Cu2Al2Se3S (C2) | r2SCAN+SOC | ΔEf: -0.81 eV/atom
Cs2AgBiBr6 (Fm-3m), at a pressure of 2 GPa | GGA-PBEsol (remark: without LO-TO splitting) | highest phonon wavenumber at q = 0 (without LO–TO splitting): 196 cm-1; vs lab value: Cs2AgBiBr6 (Fm-3m): highest zone-centre phonon = 177 cm⁻¹ (by Raman spectroscopy, on a single crystal)
CoNi3Al2 (P2/m) | vdW-DF | DOS near EF (about ±0.2 eV): 0.818 states/eV per atom | spin polarization near the Fermi level: -34.15 % | largest on-site spin moment: 1.301 Bohr magnetons
Mg2Sc2Cu (I4/mmm), -1.5% uniaxial strain along [100] | SevenNet-0 (machine-learned potential) | frequency of the lowest Γ-point optical mode (negative values denote imaginary frequencies): 94.68 cm-1
K2Li2TiTe4 (C222) | HSE | calculated minimum direct energy gap: 1.851 eV
RuAl2 (I4/mmm) | vdW-DF2 | volume per atom: 14.9 A^3/atom
FrAgCu2Se2 (C2/m), +2% (010) biaxial strain | TM | calculated bandgap: 1.44 eV
SrCuLaSe3 (P21/m) | PET-OMAD-S+D3(BJ) (machine-learned potential) | ΔEf: -1.51 eV/atom
Co2TiSi2 (I4/mmm) | PET-OMat-S (machine-learned potential) | volume per atom: 12.9 A^3/atom
InAl2P3 (Immm), constrained to the GaAl2P3 lattice | r²SCAN (remark: without LO-TO splitting) | highest phonon wavenumber at q = 0 (without LO–TO splitting): 380 cm-1
Hg3Ga3Te2SeI3 (P31m) | rVV10 (remark: without LO-TO splitting) | highest phonon wavenumber at q = 0 (without LO–TO splitting): 234 cm-1
Ca3Ti2O7 (I4/mmm), on the lattice of Sr3Ti2O7 | HSE | average distance from each atom to its closest neighbor: 2.097 Å | average distance from the Ca site to the atoms in its nearest-neighbour shell: 2.707 Å
Zn4InHg3Al4 (I4mm) | r²SCAN | density ρ: 7.987 g/cm³ | average distance from each atom to its closest neighbor: 2.659 Å | lattice parameter a: 5.747 Å | c-axis length: 13.67 Å | mean nearest-neighbour (NN) distance of indium for a coordination number of 13: 3.162 Å | mean nearest-neighbour (NN) distance of mercury for a coordination number of 13: 3.165 Å
Ag3Cd2BiO6 (C2/m), -2% (010) biaxial strain | AM05 | DOS near EF (about ±0.4 eV): 0.225 states/eV per atom
Ba2SrPbTe4 (P2/m) | PET-MAD-S 1.6 (machine-learned potential) | B0: 35 GPa
CrF3 (R-3c) | HSE | calculated bandgap: 4.43 eV
Ti3Nb (Amm2) | OFR2 | DOS near EF (about ±0.2 eV): 1.650 states/eV per atom | average band velocity magnitude at EF: 2.532 10⁵ m/s
Ga2AlTe3 (C2/m) | MVS | CBM effective mass: 0.32 m_e
Mg2Si2PAs3 (C2) | OFR2 | ΔEf: -0.37 eV/atom
zincblende MgTe, +4.5% shear, axes [001] and [110] | GGA-PBEsol (remark: without LO-TO splitting) | highest phonon wavenumber at q = 0 (without LO–TO splitting): 240 cm-1; vs lab value: unstrained MgTe (phase not stated): zone-centre TO phonon = 235 cm⁻¹ (300 K, Raman spectroscopy)
In3GaAlN5 (R3m), +3% (10-10) biaxial strain, out-of-plane dimension fixed | GW (G₀W₀@HSE06) | calculated bandgap: 0.87 eV
MAX-phase Zr2InN, -0.75% (0001) biaxial strain | WC | DOS near EF (about ±0.2 eV): 0.397 states/eV per atom
MgScPt (I4mm) | WC | calculated bandgap: 0.00 eV
L12 Ni3Ge (Pm-3m) | r²SCAN | lattice parameter a: 3.533 Å | density ρ: 9.368 g/cm³ | average distance from each atom to its closest neighbor: 2.498 Å | minimum first-shell coordination distance d_min of Ni: 2.498 Å | longest Ni–neighbour distance in the first coordination sphere: 2.498 Å; vs lab value: a = 3.57 Å (ordered Cu3Au type)